Calculations on Sr3Sc4O9 in R3 with r2SCAN0 yield a computed band gap of 6.10 eV.
Calculations on rucklidgeite (PbBi2Te4) with HSE yield a computed band gap of 0.80 eV. Experimentally, it has a band gap of 0.23 eV (an indirect gap, at 17 K, by angle-resolved photoemission, on a single crystal).
Calculations on NiCu3 in Pm-3m with r²SCAN yield a spin polarisation of the current, negative for the minority spin of 0.00 %, a lowest plasma frequency of any direction of 6.24 eV, a highest plasma frequency of any direction of 6.24 eV, a resistivity times mean free path of 7.9 10⁻¹⁶ Ω m², a resistivity times mean free path, along the best axis of 7.9 10⁻¹⁶ Ω m² and a resistivity times mean free path, along the worst axis of 7.9 10⁻¹⁶ Ω m².
With HSE, we obtain for CdInCrS4 in Imma a computed least direct gap of 2.52 eV.